Calculated properties

| formula | symmetry | case | method | remark | result | experiment |
|---|---|---|---|---|---|---|
| B2 RuSc | Pm-3m, cubic | - | revPBE+D3 | - | ΔE_f -0.57 eV atom⁻¹ | formation enthalpy -89 kJ/mol (powder, direct synthesis calorimetry) |
| Ti3AlC2 | P63/mmc | - | HSE06+D3 | - | bulk modulus K 194 GPa | bulk modulus 156 GPa (MAX phase) |
| Pb2MnO4 | P-421c | - | r2SCANh | - | lattice constant a 12.867 angstrom; lattice parameter c 5.107 angstrom | a = 12.773, c = 5.142 Å (diffraction) |
| dolomite (calcium magnesium dicarbonate) | - | - | r2SCAN+rVV10 | - | cohesive energy per atom 6.03 eV atom⁻¹ | - |
| 6H-B NiBa3Sb2O9 | - | - | PBE+D3 | - | ΔE_f -2.05 eV atom⁻¹ | - |
| Nd2Te3 | Pnma | - | PBE0 | - | ΔE_f -1.77 eV atom⁻¹ | Nd2Te3 (phase not stated): formation enthalpy -190 kcal/mol (298 K) |
| rhombohedral tetraboron carbide | - | - | vdW-DF2 | - | computed min. direct gap 1.78 eV | band gap 2.09 eV (optical measurements) |
| A15 trimolybdenum silicide | Pm-3n, cubic | - | vdW-DF2 | - | elastic modulus C33 393 GPa; elastic modulus C44 90.2 GPa; elastic modulus C66 90.2 GPa | C44 130 GPa (single crystal, nanoindentation) |
| orthorhombic Ga2EuSe4 | Fddd, orthorhombic | - | BLYP | - | V/N 29.2 Å^3/atom | volume 26.18 Å³/atom (diffraction) |
| tetragonal Ta2Mn3O8 | I4_1/a, tetragonal | - | DFT-PBE | - | Mn spin moment 4.11 Bohr magnetons | - |
| LiMnPO4 | Pnma | on the r2SCAN structure | hybrid DFT (HSE06) | on the structure from r²SCAN | optical permittivity ε_opt 2.80 | - |
| orthorhombic Fe4Bi2O9 | Pbam, orthorhombic | - | HSEsol | - | lattice constant a 7.943 angstrom; b 8.373 angstrom; lattice parameter c 5.970 angstrom | a = 7.975, b = 8.441, c = 6.004 Å (orthorhombic Pbam, 200 K, neutron powder diffraction, on the paper's own axes) |
| malayaite (SnCaSiO5) | - | - | DFT (r2SCAN) | - | lattice constant a 6.698 angstrom; b 8.901 angstrom; lattice parameter c 7.173 angstrom | a = 6.668 Å (X-ray diffraction, on the paper's own axes) |
| rhombohedral Sb2Te3 | R-3m | - | optB86b-vdW | - | ΔE_f -0.12 eV atom⁻¹ | formation enthalpy -56.5 kJ/mol (rhombohedral, 298 K) |
| karrooite (magnesium dititanate) | - | based on the r2SCAN crystal structure | B3LYP | - | computed band gap 4.73 eV | band gap 3.4 eV (pseudobrookite) |
| olivine lithium nickel phosphate | - | - | revPBE+D3 | D3 may have made this false; without LO-TO splitting | highest phonon wavenumber at q = 0 (without LO–TO splitting) 1084 cm^-1 | - |
| body-centered cubic barium metal | - | - | revPBE+D3 | - | lattice constant a 4.954 angstrom | a = 5.02 Å (bcc) |
| rock-salt rubidium fluoride | - | based on the r2SCAN crystal structure | PBE0 | - | computed band gap 8.41 eV | band gap 10.3 eV (NaCl structure) |
| CdCl2-type nickel diiodide | - | - | DFT (LDA) | - | ΔE_f -0.08 eV atom⁻¹ | formation enthalpy -22.4 kcal/mol, or -0.324 eV/atom (298 K) |
| tetragonal iron monotelluride | P4/nmm, tetragonal | - | DFT (r2SCAN) | - | ΔE_f -0.14 eV atom⁻¹ | - |
| orthorhombic CdSmCsSe3 | Cmcm, orthorhombic | - | LAK | - | lattice constant a 4.404 angstrom; b 16.136 angstrom; lattice parameter c 11.468 angstrom | a = 4.3, b = 15.779, c = 11.201 Å (153 K, diffraction, on the paper's own axes) |
| monoclinic sodium octaborate (Na2B8O13) | P2_1/c, monoclinic | - | DFT (LDA) | - | computed min. direct gap 5.36 eV | - |
| 2H-molybdenum(IV) selenide | P6_3/mmc, hexagonal | - | DFT (r2SCAN) | - | static k value 12.4 | static permittivity 20 (in the basal plane) |
| hexagonal Ga3Sc5 | P6_3/mcm, hexagonal | - | PBE0 | - | total magnetic moment per atom 0.00 μ_B/atom | - |